| Compound | Space group | Case | Functional | Remark | Formation energy [eV/atom] | expt. |
|---|---|---|---|---|---|---|
| HfGeSn2O8 | Immm | - | PBEsol | doubtful: it includes the strain energy of another functional's geometry | -2.14 | - |
| AlInO3 | R32 | - | r²SCAN+D3(BJ) | - | -2.52 | - |
| NbTaC2 | P-6m2 | - | PBE | - | -0.23 | - |
| W2VSi6 | Immm | - | PET-OMat-S (machine-learned potential) | - | -0.37 | - |
| Sn2Zn2As3P | C2 | - | PBEsol | - | -0.16 | - |
| corundum-type gallium oxide | - | - | r²SCAN | - | -2.07 | Ga2O3 (C2/m): formation enthalpy = -1080 kJ/mol, or -2.24 eV/atom (298 K) |
| xenotime-type lanthanum phosphate | - | - | SevenNet-0 (machine-learned potential) | - | -3.07 | LaPO4 (P21/c): formation enthalpy = -1994 kJ/mol (powder, 298 K, oxide melt solution calorimetry) |
| Sn4S5Te3 | R3m | - | MACE-MPA-0 (machine-learned potential) | - | -0.26 | - |
| scandium oxide (Sc2O3) | R-3c | - | PBE | doubtful: it includes the strain energy of another functional's geometry | -3.59 | Sc2O3 (C-type (bcc), Ia-3): formation enthalpy = -1909 kJ/mol (298.15 K) |
| Al2InP2As | P3m1 | - | r²SCAN | doubtful: it includes the strain energy of another functional's geometry | -0.58 | - |
| ZnSe | P42/mnm | - | PBE | - | -0.66 | ZnSe (F-43m): formation enthalpy = -163 kJ/mol |
| ZrHfBr4Cl4 | P2 | - | PET-MAD-S 1.6+D3(BJ) (machine-learned potential) | - | -1.99 | - |
| ZnCdSrAs2 | P3m1 | - | PBE | doubtful: it includes the strain energy of another functional's geometry | -0.60 | - |
| SnGe2Se2Te | P3m1 | - | optB88-vdW | doubtful: it includes the strain energy of another functional's geometry | -0.28 | - |
| Sn5Si3 | P-43m | - | r²SCAN | - | 0.14 | - |
| CdTeMoO6 | P-42_1m | - | r²SCAN+rVV10 | - | -1.73 | - |
| alpha-quartz germanium dioxide | - | - | LDA | doubtful: it includes the strain energy of another functional's geometry | -1.84 | formation enthalpy = -132.6 kcal/mol (hexagonal) |
| Sc2InCu3O6 | C2/m | - | MACE-MPA-0+D3(BJ) (machine-learned potential) | - | -2.07 | - |
| TaZrS2Se2 | Pm | isolated sheet, 1 layer | LDA | doubtful: it includes the strain energy of another functional's geometry | -1.18 | - |
| SnMg2GeO4 | Pm | - | PBE | - | -1.78 | - |
| Sc2TaNbO8 | Cm | - | r²SCAN | doubtful: it includes the strain energy of another functional's geometry | -3.25 | - |
| wurtzite gallium phosphide | P6_3mc | - | PBEsol | - | -0.40 | GaP (F-43m): formation enthalpy = -103 kJ/mol (from red phosphorus, at 298 K, by solution calorimetry in liquid tin) |
| SnSiGe2 | I2_12_12_1 | - | PBE+D3 | doubtful: it includes the strain energy of another functional's geometry | 0.08 | - |
| PdCo3Si8 | Cmmm | - | PBE | doubtful: it includes the strain energy of another functional's geometry | -0.39 | - |